DFT results

When Co3O4 [Fd-3m] is calculated with DFT (r2SCAN), the V/N is 9.3 Å³ per atom. Experiment gives it a volume of 9.43 Å³/atom (301 K, diffraction).